Computed values

PBEsol+U run on La1 Os2 in Fd-3m, cubic, with the lattice vectors of UOs2 finished: calculated energy gap = 0.00 eV; vs expt.: unstrained La1 Os2 (C15, Fd-3m): band gap = 0 eV (a metal, no gap)
HSE06 run on Pd1 Ta6 V2 in Immm, orthorhombic, +0.5% uniaxial deformation along [010] finished: calculated energy gap = 0.00 eV
HSE12s run on Ge2 W1 in I4/mmm, tetragonal, (110) in-plane biaxial strain of +2.4%, no out-of-plane cell relaxation finished: calculated energy gap = 0.00 eV
r2SCANh run on Ag2HfSeO6 in Fm-3m finished: calculated energy gap = 2.92 eV
evGW0@PBEsol run on Al3 B3 N3 P2 Sb1 in P31m, trigonal, +1.5% (0001) biaxial strain finished: calculated energy gap = 1.35 eV
HSE06 run on Ag4 O4 S1 Te1 in P2_13, cubic finished: calculated energy gap = 1.82 eV
HSE03 run on Cu1 Fe1 in P4/mmm, tetragonal finished: calculated energy gap = 0.00 eV
PBEsol run on CaCuZn2Se4 in I-42m, +2.4% uniaxial strain along [110], other dimensions held finished: calculated energy gap = 0.00 eV
HSE06 run on Au1 Cd1 Sb1 in P6_3mc, hexagonal, with the lattice vectors of MgAuSb finished: calculated energy gap = 0.00 eV
PBEsol0 run on inverse perovskite Sr3GeO in Pnma, orthorhombic (remark: doubtful: the k-mesh, or the interpolation on it, may be too coarse) finished: calculated energy gap = 1.37 eV
HISS run on Al6 Sc1 Y2 Zn6 in Fmmm, orthorhombic, +2.4% uniaxial deformation along [001] finished: calculated energy gap = 0.00 eV
TM run on Ga1 Mn4 Nb4 Ni4 Tl3 in P-43m, cubic (remark: not the ground state) finished: calculated energy gap = 0.00 eV
HSE06 run on TeSe3O8 in C2 finished: calculated energy gap = 3.88 eV
HSE06 run on Al1 Cr1 La2 O6 in P4/mmm, tetragonal (remark: not the ground state) finished: calculated energy gap = 3.38 eV
LDA run on Na2 P1 Te4 Tl1 in I-42m, tetragonal (remark: doubtful: it relaxed to a cell whose proportions differ from the given one's by over 8%) finished: calculated energy gap = 0.46 eV
TPSS run on KLiZn3O4 in Cm, +0.5% biaxial strain in the (001) plane finished: calculated energy gap = 1.73 eV
HSE06+D3(BJ) run on C12H14Cl2N2O8 in P-1, triclinic finished: calculated energy gap = 4.74 eV
HSE06 run on In2 Ir1 in Fddd, orthorhombic, +3% (001) biaxial strain finished: calculated energy gap = 0.00 eV
HSE06 run on Ag2 Au6 Mn1 in C2/m, monoclinic, +1.2% (100) biaxial strain finished: calculated energy gap = 0.00 eV
HSE06+D3(BJ) run on C8H6Se2 in P2_1/c, monoclinic finished: calculated energy gap = 3.16 eV
HSE06 run on Ba2BiTaO6 in R-3, at 6 GPa finished: calculated energy gap = 3.47 eV; vs expt.: Ba2BiTaO6 (R-3): band gap = 3.2 eV (film, 40 nm, optical absorption)
SCAN+rVV10 run on Pb3SnS3Te in Amm2 (remark: doubtful: the gap is so narrow that the bands may be crossed or inverted) finished: calculated energy gap = 0.11 eV
LDA run on C14H12F12I2N2 in P-1, triclinic finished: calculated energy gap = 3.70 eV
r2SCAN+SOC run on Au1 In1 Sb1 in I4mm, tetragonal finished: calculated energy gap = 0.00 eV
r²SCAN run on O8 Pb3 Sr2 in C2/m, monoclinic, with the lattice vectors of Sr2Sn3O8 finished: calculated energy gap = 1.99 eV
PBE0 run on Al2 O6 Sn1 Sr1 in P-3m1, trigonal finished: calculated energy gap = 3.60 eV
PBEsol run on Nb3 O6 Pb1 in P6_322, hexagonal finished: calculated energy gap = 0.00 eV
r²SCAN run on GaAlNSb in Pmn21 finished: calculated energy gap = 0.00 eV
WC run on Al1 Ga2 P3 in Cm, monoclinic, (010) in-plane biaxial strain of +2%, no out-of-plane cell relaxation finished: calculated energy gap = 1.27 eV
LDA run on Ca2 In1 in Cmcm, orthorhombic, under 1.5 GPa pressure finished: calculated energy gap = 0.00 eV
HISS run on Ta5VRhNi in Pmm2 finished: calculated energy gap = 0.00 eV
r2SCAN+D4 run on Cd1 Mg2 O4 Zn1 in P3m1, trigonal finished: calculated energy gap = 1.25 eV